With r²SCAN, we obtain for MgHfN2 in I-42d a calculated band gap of 2.9 eV.

With PBEsol, we obtain for NaCrSe2 in R-3m a largest spin moment on one atom of 2.822 μB. When it is measured, the ordered moment is 2.3 μB (for Cr, neutron diffraction).

With MACE-MPA-0 (machine-learned potential), we obtain for the (100) surface of MgHg2 in I4/mmm (5.9 Å film) a surface energy of 0.5 J/m2.

Calculations on a sheet of InS with PBE yield an ionization energy of 6.4 eV.

Calculations on ScGe2InTe5 in P3m1 with rev-vdW-DF2 yield a formation energy of -0.4 eV/atom.

With PBE+D3(BJ), we obtain for an isolated sheet of TiSSe in P63mc (1L) a cleavage energy of 0.5 J/m2.

With PBEsol, we obtain for the (11-20) surface of Ga2PAs in P3m1 (7.8 Å film) an ionization energy of 5.4 eV.

Calculations on a (10-10)-oriented Zr2InC MAX phase surface in P63/mmc (14.4 Å thick film) with SevenNet-l3i5 (machine-learned potential) yield a surface energy of 1.5 J/m2.

With revPBE, we obtain for ZrTi3S7O in Cm (remark: doubtful: it includes the strain energy of another functional's geometry) an energy of mixing from ZrTi3O8 and ZrTi3S8 in the Cm structure of 24.98 meV/atom.

Calculations on an isolated sheet of ordered WS0.25Se1.75 in Cm (2L) with r²SCAN+D3(BJ) yield a mean distance to the nearest neighbour of 2.487 Å, a height between the outermost atoms of 9.921 Å and a mean spacing of the layers of 6.544 Å.

Calculations on the (10-10) surface of Ge3Sn in P-3m1 (7.2 Å film, hydrogen-capped) with PBE+D3(BJ) yield an ionization energy of 4.5 eV.

Calculations on the (001) facet of tin(IV) sulfide (SnS2) in Fd-3m (13.2 Å thick film) with PBE yield an ionization energy of 6.0 eV. In the lab, SnS2 (2H polytype, hexagonal layered, P-3m1) shows an ionisation energy of 6.44 eV (single crystal, (001) face, 300 K, XPS valence band and secondary electron cut-off).

Calculations on the (001) surface of MnP in Pnma (11.6 Å film) with WC yield a work function of 5.0 eV.

Calculations on Ag6InSn in P4/mmm with PBE (remark: doubtful) yield a density of states within about 0.4 eV of the Fermi level of 0.283 states/eV per atom.

With PBE, we obtain for a (100)-oriented ScNbB2 surface in Pmn21 (4.7 Å thick film) a surface energy of 2.5 J/m2.

Calculations on an isolated sheet of zirconium triselenide (ZrSe3) in P21/m (2L) with PBE (remark: doubtful) yield a density of states within about 0.2 eV of the Fermi level of 0.102 states/eV per atom.

With PBE, we obtain for a neutral interstitial lithium atom in ordered Ba0.5Sr0.5HfO3 in Cmmm (calculated in a cell of 30 atoms) a calculated widest gap near the Fermi level of 3.603 eV and a calculated gap between filled and empty levels of 0.000 eV.

With PBEsol, we obtain for SiGeN2O in P21 a mean distance from Si to its 4 nearest neighbours of 1.708 Å and a mean distance from Ge to its 4 nearest neighbours of 1.814 Å.

With PET-OMAD-S (machine-learned potential), we obtain for Ti2HfCN2 in Imm2 a formation energy of -1.6 eV/atom.

With PBEsol, we obtain for ordered InBr0.5I0.5 in Amm2 (remark: without LO-TO splitting) a highest zone-center phonon frequency of 97 cm-1.

With r²SCAN, we obtain for the (001) facet of iron diantimonide (FeSb2) in Pnnm (7.8 Å thick film) (remark: doubtful) a density of states within about 0.2 eV of the Fermi level of 0.696 states/eV per atom.

With PBE, we obtain for a neutral interstitial oxygen atom in SrHfCu2Sb4 in P4mm (calculated in a cell of 32 atoms) a density of states within about 0.4 eV of the Fermi level of 0.354 states/eV per atom.

Calculations on a (11-20)-oriented ordered Ga0.5Al0.5N surface in R-3m (8.9 Å thick film) with HSE06@PBE yield an ionization energy of 5.6 eV.

Calculations on ordered W0.5Mo0.5S2 in Pmma with LDA yield a calculated band gap of 0.7 eV. As measured, W0.5Mo0.5S2 (alloy, P63/mmc) has a band gap of 1.4 eV (photoluminescence at ambient conditions).